formula & symmetry & method & average volume per atom [Å3/atom] & measured \\
\hline
EuBiO2Br2 & P4mm & r2SCAN+rVV10 & 20 & - \\
MnRuF6 & R-3 & r2SCAN+U & 13 & - \\
IrSbSe2S & Pnma & r2SCAN+rVV10 & 22 & - \\
ScMgPt & Pnma & DFT (r2SCAN) & 19 & - \\
Hg4I7Br & Pmm2 & r2SCAN+D3 & 40 & - \\
Rb4Au2Te & I4/mmm & DFT (r2SCAN) & 42 & - \\
silver aluminium sulfide & P3m1 & DFT (r2SCAN) & 18 & volume 18.14 Å³/atom (diffraction) \\
FeThBr6 & P1 & r2SCAN+U+rVV10 & 32 & - \\